Computed values

| formula | symmetry | case | method | remark | result | experiment |
|---|---|---|---|---|---|---|
| SrSn2Se4 | Fdd2, #43 | - | r2SCAN0 | it relaxed far from the starting structure | cell length a 21.264 Å; b 21.124 Å; unit-cell edge length c 15.565 Å | a = 21.892, b = 21.893, c = 13.547 Å (293 K, diffraction, on the paper's own axes) |
| B1 CaO | - | - | r2SCAN+D4 | - | cell length a 4.784 Å | a = 4.81 Å (powder, X-ray diffraction) |
| Ni3V2O8 | Cmce | - | B3LYP | - | computed energy gap 4.1 eV | band gap = 2.35 eV (Kagome staircase, commensurate antiferromagnetic state, single crystal, 1.6 K, optical absorption) |
| potassium blue bronze (K3Mo10O30) | - | - | PBE0 | - | V/N 15 Å3/atom | volume = 14.08 Å³/atom (diffraction) |
| Cs2Ba3(P2O7)2 | P2_12_12_1, #19 | - | PBE0 | - | cell length a 8.999 Å; b 9.774 Å; unit-cell edge length c 18.814 Å | a = 9.017, b = 9.606, c = 18.689 Å (296 K, diffraction, on the paper's own axes) |
| YVO4 | I4_1/amd, #141 | - | BLYP | - | enthalpy of formation -3.2 eV atom⁻¹ | - |
| Mn3Sn | P63/mmc | - | rVV10 | - | cell length a 5.462 Å; unit-cell edge length c 4.354 Å | a = 5.67, c = 4.53 Å (diffraction) |
| B2 RhGa | - | - | optB88-vdW | - | enthalpy of formation -0.6 eV atom⁻¹ | formation enthalpy = -146 kJ/mol, or -0.759 eV per atom (give or take 0.024, by direct synthesis calorimetry) |
| HgCr2Se4 | Fd-3m | - | RPBE | - | longitudinal sound speed cl 3.77 km/s; S-wave velocity VS 1.95 km/s; Debye temperature 225 K | Debye temperature = 540 K (spinel, high temperature range) |
| monazite LaPO4 | - | - | optB86b-vdW | - | cell length a 6.504 Å; b 7.086 Å; unit-cell edge length c 8.292 Å; unit cell parameter beta 126.52 ° | a = 6.839, b = 7.075, c = 6.508 Å (monazite, P21/n setting, powder XRD, on the paper's own axes) |
| RbY(TeO3)2 | Pnma | on the r2SCAN structure | DD-r2SCANH with spin-orbit coupling | - | computed energy gap 5.6 eV | - |
| beta-GaS | P63/mmc | - | vdW-DF2 | - | V/N 24 Å3/atom | volume = 21.57 Å³/atom (diffraction) |